Computed values

[GGA-PBE] L21 Pd2HfAl: V/N = 16.6 A^3/atom
[PBE0] bcc potassium: V/N = 75.7 A^3/atom [experiment: volume = 72.23 Å³/atom (78 K, diffraction)]
[PBE0] Na3Si17 (space group No. 227): V/N = 19.8 A^3/atom
[r2SCANh] HoNiSb (space group No. 216): V/N = 20.6 A^3/atom [experiment: volume = 20.74 Å³/atom (diffraction)]
[vdW-DF-cx] Cd12Ge17B8O58 (space group No. 81): V/N = 11.1 A^3/atom [experiment: volume = 11.02 Å³/atom (293 K, diffraction)]
[LAK] Pd2In3 (space group P-3m1): V/N = 21.5 A^3/atom
[PBE+U] MoBr3 (space group Pmmn): V/N = 39.6 A^3/atom [experiment: volume = 28.70 Å³/atom (298 K, diffraction)]
[GGA-PBEsol] uranium trisilicide (space group No. 221): V/N = 15.8 A^3/atom [experiment: volume = 16.36 Å³/atom (diffraction)]
[HSE06+D3] Tl4PbTe3 (space group No. 140): V/N = 30.6 A^3/atom [experiment: volume = 31.96 Å³/atom (diffraction)]
[r2SCANh] LuNi (space group Pnma): V/N = 18.5 A^3/atom
[GGA-PBEsol] uranium trialuminide (space group No. 221): V/N = 18.8 A^3/atom [experiment: volume = 19.23 Å³/atom (diffraction)]
[r2SCAN+rVV10] Cr2O3 (space group R-3c): V/N = 9.6 A^3/atom [experiment: volume = 9.65 Å³/atom (diffraction)]
[r²SCAN] C15 yttrium dialuminide: V/N = 20.2 A^3/atom
[revPBE] delafossite CuGaO2 (space group R-3m): V/N = 11.6 A^3/atom [experiment: volume = 11.32 Å³/atom (diffraction)]
[revPBE] CaI2 (space group P-3m1) (remark: it relaxed far from the starting structure): V/N = 58.3 A^3/atom
[SCAN] La3LuSe6 (space group No. 58): V/N = 27.3 A^3/atom [experiment: volume = 26.68 Å³/atom (193 K, diffraction)]